Calculated properties

Calculations on VPbO3Cl [Pnma] with PBEsol yield a formation energy per atom of -1.9 eV per atom.
With r2SCAN-L, we obtain for rutile NiF2 [P42/mnm] a volume per atom of 11 Å³/atom. Measurements on it find a volume of 11.11 Å³/atom (diffraction).
Calculations on CrF3 [R-3c] with r2SCAN yield a unit-cell edge length a of 4.947 Å and a unit-cell parameter c of 13.251 Å. In experiments on CrF3 (R-3c), a = 4.98, c = 13.22 Å (trigonal).
Calculations on Zn3As2 [P42/nmc] with PBEsol yield a formation energy per atom of -0.1 eV per atom. Experiment gives Zn3As2 (P42/nmc) a formation enthalpy of -136 kJ/mol.
With PBEsol, we obtain for cubic double perovskite NbAlSr2O6 a unit-cell edge length a of 7.765 Å. In the lab, it shows a = 7.786 Å (experimental cell edge).
Calculations on RbSn2Br5 [I4/mcm] with r2SCAN yield a unit-cell edge length a of 8.490 Å and a unit-cell parameter c of 15.003 Å. In experiments on it, a = 8.433, c = 14.735 Å (tetragonal, (NH4)Pb2Br5 type, 295 K, neutron powder diffraction).
Calculations on TiRh [P4/mmm] with revTPSS yield a formation energy per atom of -0.7 eV per atom. In the lab, TiRh (phase not stated) shows a formation enthalpy of -143 kJ/mol (calorimetry at 1400 K, high-temperature mixing calorimetry).
With optB88-vdW, we obtain for Pt2B [P63/mmc] a magnetization M of 0.0 μB per atom.